Simulation summary

LDA gives LaMnSiN (P4/nmm) a softest optical mode frequency at q = 0 (negative if unstable) of 96.91 cm⁻¹. HSE06 predicts that Ti$_2$PdNi$_3$Al$_2$ intermetallic (#156) (uniaxial [1$\bar{1}$00] strain of +2%) has a computed band gap of 0.0 eV. PBE0 predicts that Cs2AgSbF6 (Fm-3m) has an energy at which optical absorption first reaches 10 per micrometre of 5.076 eV, a spectral reflectance at 589 nm of 6.333 %, a RI at 589 nm of 1.673, a k (589 nm) of 0.000, a RI at 193 nm of 1.805 and a k (193 nm) of 0.763. r2SCAN gives Ni3Cu3Sn2 (Pmmm) (remark: without LO-TO splitting) a highest phonon wavenumber at q = 0 (without LO–TO splitting) of 234 cm⁻¹. vdW-DF2 gives cesium indium hydride (Cs$_2$InH$_5$) (#123) a reciprocal of the direction-averaged inverse hole effective mass of 0.906 m_0. PBEsol gives RuIn$_3$ intermetallic (#136) a computed band gap of 0.2 eV. HSE06 gives C40 TiSi2 (P6222) (+1% biaxial strain in the (10-10) plane) an average DOS within approximately ±0.2 eV of the Fermi level of 0.311 states/eV per atom, an E$_{strained}$ − E$_{unstrained}$ of 3.509 meV per atom and a mean biaxial stress (tension positive) of 4.040 GPa. r2SCAN predicts that Y$_2$TiHf$_3$Ir$_6$ intermetallic (#71) has an average volume per atom of 18 Å³ per atom. SCAN gives MnCr$_6$Ga$_6$ intermetallic (#71) (remark: doubtful) an average DOS within approximately ±0.4 eV of the Fermi level of 0.544 states/eV per atom, a spin polarization near the Fermi level of 1.60 % and a highest spin magnetic moment among all atomic sites of 3.966 Bohr magnetons. r2SCAN+D3(BJ) gives C$_4$H$_{16}$Cl$_6$N$_2$Pt (#71) (uniaxial [100] strain of -0.8%) a d$_{max}$ from Pt to its first coordination shell of 2.341 angstrom and an average transverse strain of 0.231 %. r2SCAN gives Na$_2$ZnSiSe$_4$ (#82) (external pressure of 6 GPa) a reciprocal of the direction-averaged inverse hole effective mass of 0.493 m_0. vdW-DF-cx gives Hf2CoSi2 (C2/m) an average DOS within approximately ±0.2 eV of the Fermi level of 0.643 states/eV per atom. PBEsol predicts that cesium zirconium iodide (CsZrI$_3$) (#194) has a density ρ of 5.295 g/cm^3, an average nearest-neighbor distance of 3.136 angstrom, a lattice parameter a of 8.449 angstrom, a lattice parameter c of 6.137 angstrom and a Zr-site bond length averaged over the 8 nearest neighbours of 2.981 angstrom. r2SCAN predicts that Fe$_3$Sn intermetallic (#223) has a ΔE$_f$ of 0.1 eV per atom. AM05 gives RbTaP$_2$O$_8$ (#12) (uniaxial [001] strain of +1%) (remark: doubtful) a reciprocal of the direction-averaged inverse hole effective mass of 3.601 m_0. HSE06+BSE predicts that BNH$_5$F (#36) has a binding energy of the first direct exciton of 2.233 eV, an optical gap (lowest bright exciton) of 5.542 eV, an energy at which optical absorption first reaches 10 per micrometre of 5.514 eV, a spectral reflectance at 589 nm of 5.306 % and a RI at 589 nm of 1.599. r2SCAN gives Sr$_2$Pd$_3$CuBi$_4$ intermetallic (#115) (uniaxial [100] strain of -2.4%) (remark: doubtful) an E$_{strained}$ − E$_{unstrained}$ of 0.872 meV per atom. r2SCAN gives Ca2Al3Ga5 (C222) an average DOS within approximately ±0.2 eV of the Fermi level of 0.227 states/eV per atom. In the lab, unstrained FeGe2 (I4/mcm) shows a band gap of 0 eV (metallic, no gap). PBEsol predicts that CuAl2-type FeGe$_2$ (+3% [110]/[001] shear strain) has a computed band gap of 0.0 eV. Experimentally, C4N5S3 (P-1) has a volume of 14.26 Å³/atom (293 K, diffraction). HSE06+D3(BJ) predicts that C$_4$N$_5$S$_3$ (#2) has an average volume per atom of 14 Å³ per atom. SCAN+rVV10 gives cesium indium fluoride (Cs$_3$InF$_6$) (#225) an average volume per atom of 22 Å³ per atom. In experiments on MgS (Fm-3m), the formation enthalpy is -346 kJ/mol (298.15 K). r2SCAN predicts that magnesium sulfide (MgS) (#156) has a ΔE$_f$ of -1.7 eV per atom. PBEsol predicts that vanadium boride (V$_3$B$_2$) (#127) (-1.6% biaxial strain parallel to (001)) (remark: doubtful: two programs disagree under PBEsol) has a spectral reflectance at 589 nm of 48.77 %, a k (589 nm) of 2.655 and a k (193 nm) of 2.525. LDA predicts that C4Te6 (P21/c) (at 8 GPa) has an average volume per atom of 20 Å³ per atom.